Calculated properties

formula & space group & system & method & remark & V/N [A^3/atom] & lab value \\
\hline
NiCo2Si2 & P3m1 & - & PET-OMat-S (machine-learned potential) & - & 11.9 & - \\
half-Heusler TiIrAs & - & +0.5% (001) biaxial strain & LDA & - & 16.6 & - \\
KZrF5 & Immm & - & BLYP+U & - & 21.6 & KZrF5 (P-1): volume = 13.64 Å³/atom (293 K, diffraction) \\
ZnHfN₂ & P3m1 & external pressure of 20 GPa & PET-OMat-S+D3(BJ) (machine-learned potential) & - & 11.0 & - \\
B2 RhAl & - & -1% (110) biaxial strain & HSE06 & - & 12.9 & - \\
Ni₂CuAl & I4/mmm & +0.5% (001) biaxial strain & r2SCAN & - & 11.3 & - \\
Zn3BiI3 & Pm & - & r2SCAN & - & 35.6 & - \\
PbSi₄C & Imm2 & - & optB88-vdW & - & 20.2 & - \\
CaMgZn₂Al & I4̄m2 & - & SG4 & - & 20.3 & - \\
HfZrV₁₀ & C2/m & -1.6% (001) biaxial strain & r2SCAN & - & 14.7 & - \\
BaLaAl₂O₆ & Fm3̄m & - & r2SCAN & - & 11.4 & - \\
In₃GaSb₂ & P3̄m1 & - & PBEsol & - & 25.2 & - \\
Mg₆Ir₂Cu & P3̄m1 & - & LDA & - & 15.8 & - \\
Ba₄P₂O & Cmce & +1% (001) biaxial strain & PBEsol & - & 30.9 & - \\
MgTe & R3m & -1% (0001) biaxial strain & PET-OMat-S (machine-learned potential) & - & 34.1 & unstrained MgTe (P63mc): volume = 33.00 Å³/atom (diffraction) \\
LaPdAs₂ & R3̄m & - & PET-MAD-S 1.6 (machine-learned potential) & doubtful: it relaxed to a cell whose proportions differ from the given one's by over 8% & 21.3 & - \\
AgSbF6 & R-3 & at 6 GPa & PET-MAD-S 1.6 (machine-learned potential) & - & 13.0 & AgSbF6 (Ia-3) at ambient pressure: volume = 14.70 Å³/atom (diffraction) \\
CaYAgGa & F-43m & - & OFR2 & - & 23.0 & - \\
ZrGe & Cmcm & - & OFR2 & - & 18.5 & - \\
Rb₂BaCd₂O₄ & C2/m & - & MS1 & - & 21.8 & - \\
Nb₃V₂Cr & Cmmm & - & PBEsol & - & 15.0 & - \\
LiAu & P4/nmm & SL with (m, n) = (2, 2) & vdW-DF2 & doubtful: it relaxed to a cell whose proportions differ from the given one's by over 8% & 19.4 & - \\
TiIn4N5 & I-4m2 & - & PET-MAD-S 1.6 (machine-learned potential) & - & 14.9 & - \\
La₄Pt₄Bi₃Sb & Imm2 & - & HSE06 & - & 26.2 & - \\
CrCoNi₂ & P4/mmm & - & r2SCAN & - & 10.9 & - \\
MgAcGeBr & R3̄m & external pressure of 1.5 GPa & r2SCAN+D3(BJ)-ATM & - & 29.4 & - \\
CdMgZn₃S₂Te₃ & Cm & - & PET-OMAD-S+D3(BJ) (machine-learned potential) & - & 25.2 & - \\
Ni₂CuIn & P4/mmm & - & SevenNet-0 (machine-learned potential) & - & 13.3 & - \\
Ti₂InAl & P4/mmm & - & PBEsol & - & 17.1 & - \\
Rh3Si & P4/mmm & - & r2SCAN & doubtful & 13.3 & - \\
Al₅As₂Sb₃ & I4̄m2 & - & r2SCAN & - & 26.7 & - \\
Ti₂TaAl₅ & Pmmm & - & MS-PBEl & - & 16.1 & - \\